Sr6YMn(BO3)6 (P-1) | r²SCAN+U (remark: without LO-TO splitting) | top zone-centre optical mode: 1321 cm⁻¹
FeGa3 (iron trigallide) (P4_2/mnm), conduction electrons | r²SCAN+SOC (remark: The undoped crystal's own electrons and holes change the coefficient by 10 μV/K or more up to 10¹⁹ per cm³ at 600 K and up to 10²⁰ at 900 K, and the second set's often at heavier doping and lower temperature too. Those values hang on the gap, and on giving electrons and holes the same relaxation time. HSE06 gives these bands a gap of 0.94 eV) | Seebeck coefficient S at T = 600 K and doping concentration 1e+18 cm⁻³: -208 μV/K | Seebeck coefficient S at T = 600 K and doping concentration 1e+19 cm⁻³: -506 μV/K | Seebeck coefficient S at T = 600 K and doping concentration 1e+20 cm⁻³: -340 μV/K | Seebeck coefficient S at T = 600 K and doping concentration 1e+21 cm⁻³: -182 μV/K
β-KBiP2Se6, T/K = 300 | r²SCAN+rVV10 | κ_L along a: 0.40 W/(m·K) | b-direction phonon thermal conductivity k_ph: 0.42 W/(m·K) | c-axis lattice thermal conductivity: 0.30 W/(m·K)
Bi2Al4O9 (bismuth aluminum oxide) (Pbam), holes in the valence band | r²SCAN+SOC | Seebeck coefficient S at T = 600 K and doping concentration 1e+18 cm⁻³: 739 μV/K | Seebeck coefficient S at T = 600 K and doping concentration 1e+19 cm⁻³: 541 μV/K | Seebeck coefficient S at T = 600 K and doping concentration 1e+20 cm⁻³: 345 μV/K | Seebeck coefficient S at T = 600 K and doping concentration 1e+21 cm⁻³: 164 μV/K
Sr-Mg compound Sr6Mg23 (Fm-3m) | r2SCAN meta-GGA | average vibrational frequency of the strontium atoms: 86 cm⁻¹ | average vibrational frequency of the magnesium atoms: 172 cm⁻¹
HfTi2Pt4Sb4 (hafnium titanium platinum antimonide) (I-42m), conduction electrons | r²SCAN+SOC (remark: The undoped crystal's own electrons and holes change the coefficient by 10 μV/K or more up to 10¹⁹ per cm³ at 900 K, and the second set's often at heavier doping and lower temperature too. Those values hang on the gap, and on giving electrons and holes the same relaxation time. HSE06 gives these bands a gap of 1.36 eV) | Seebeck coefficient S at T = 300 K and doping concentration 1e+18 cm⁻³: -534 μV/K | Seebeck coefficient S at T = 300 K and doping concentration 1e+19 cm⁻³: -339 μV/K | Seebeck coefficient S at T = 300 K and doping concentration 1e+20 cm⁻³: -168 μV/K | Seebeck coefficient S at T = 300 K and doping concentration 1e+21 cm⁻³: -70 μV/K
orthorhombic calcium zirconium oxide | r2SCAN meta-GGA | percentage change in lattice constant a for a volume change of 1%: 0.28 | axial strain ε_b (%) at a volume strain of 1%: 0.36 | percent c-axis strain at 1% volumetric strain: 0.35
SiTe2 (silicon ditelluride) (P2_1/c) | HSE06+SOC | intrinsic thermopower at 600 K with a scattering rate proportional to the density of states: 114 μV/K | intrinsic thermopower at 900 K with a scattering rate proportional to the density of states: -88 μV/K
CdCl2-type nickel dichloride (R-3m) | r²SCAN+U+rVV10 | cell volume per atom: 19.9 Å³ per atom; vs measured: volume 20.31 Å³/atom (diffraction)
Ti-Ni-Bi compound Ti3Ni4Bi4 (I-42m) | r2SCAN meta-GGA | ω_LO,max: 272 cm⁻¹
SnGeMoO6 (P4_2nm) | r2SCAN meta-GGA | mean on-site interatomic force constant (IFC) for Sn: 406 N/m | mean on-site interatomic force constant (IFC) for Ge: 348 N/m | mean on-site interatomic force constant (IFC) for Mo: 455 N/m | mean on-site interatomic force constant (IFC) for O: 238 N/m
In(SeO3)F (P-1), T/K = 300 | r2SCAN meta-GGA | percentage ratio of third-order to harmonic forces under classical thermal sampling: 16 | four-phonon scattering as a percentage of all scattering of heat-carrying phonons: 19 | percentage of κ_lat carried by phonon coherences: 11